{"compound": "TaNbO5", "space_group": "P2_1/m", "system": "(010) surface, 5.7-Å-thick slab", "method": "GGA-PBEsol", "CBM depth below vacuum [eV]": 3.94}
{"compound": "CuPt-type In0.5Ga0.5P", "experiment": "band gap 1.85 eV (CuPt-ordered, 298 K, ordered alloy, smallest gap observed)", "method": "HSE", "calculated maximum bandgap in the neighbourhood of the Fermi energy [eV]": 1.486, "calculated occupied-unoccupied gap [eV]": 1.486}
{"compound": "LiRh2Si2", "space_group": "P4/mbm", "system": "germanium dopant on a silicon site, 1 of 12 replaced", "method": "r²SCAN", "electronic density of states near the Fermi level (within about 0.4 eV) [states/eV per atom]": 0.239}
{"compound": "LaIn2ScO6", "space_group": "R3", "method": "GGA-PBEsol", "CBM effective mass [m0]": 0.34}
{"compound": "Cd2HgSSe2", "space_group": "Imm2", "method": "PET-OMAD-S (machine-learned potential)", "remark": "without LO-TO splitting", "highest phonon wavenumber at q = 0 (without LO–TO splitting) [1/cm]": 252}
{"compound": "Ba3TaNbO8", "space_group": "R3m", "method": "GGA-PBEsol", "volume per atom [Å3/atom]": 17.3}
{"compound": "ZrTa4C5", "space_group": "R-3m", "system": "nitrogen dopant on a carbon site (site 2 of 3), 1 of 20 replaced", "method": "r²SCAN", "remark": "doubtful", "substitutional energy [eV]": -1.35}
{"compound": "Al2AsSb", "space_group": "R3m", "method": "PET-OMat-S (machine-learned potential)", "volume per atom [Å3/atom]": 26.8}
{"compound": "GaAl2BN4", "space_group": "Aem2", "system": "neutral interstitial nitrogen, 32-atom supercell, referenced to the pure elements", "method": "SevenNet-0+D3(BJ) (machine-learned potential)", "E_f [eV]": 3.15}
{"compound": "LiO", "space_group": "P-62m", "system": "Cl substituting for O (site 2 of 2), 1 in 18", "method": "GGA-PBE", "remark": "doubtful: it includes the strain energy of another functional's geometry", "substitutional energy [eV]": 1.06}
{"compound": "face-centered cubic Ir", "system": "(001) surface, 15.3-Å-thick slab", "experiment": "work function 5.67 eV (fcc, single crystal, (001) face)", "method": "optB86b-vdW", "work function φ [eV]": 5.77}
{"compound": "MnAu2Al", "space_group": "Fm-3m", "system": "(110) surface, 6.8 Å film", "method": "GGA-PBE", "magnetic moment [Bohr magnetons per atom]": 1.05}
{"compound": "CaSn", "space_group": "Cmcm", "system": "(010) surface, 16.9-Å-thick slab", "method": "GGA-PBEsol", "remark": "doubtful: it includes the strain energy of another functional's geometry", "surface energy σ [J m-2]": 0.45}
{"compound": "GeSi3O8", "space_group": "C2/m", "system": "neutral O interstitial, 36-atom cell", "method": "DFT-LDA", "greatest distance moved by any host atom [Å]": 0.836}
{"compound": "Ca3GeO", "space_group": "Imma", "experiment": "Ca3GeO (Pm-3m): volume 21.14 Å³/atom (diffraction)", "method": "DFT-LDA", "volume per atom [Å3/atom]": 20.0}
{"compound": "ordered In0.5Ga0.5AlO3", "space_group": "Cm", "method": "GGA-PBE", "remark": "doubtful: it includes the strain energy of another functional's geometry", "ΔE_mix vs. P1 GaAlO3 and P1 InAlO3 [meV atom⁻¹]": -25.98}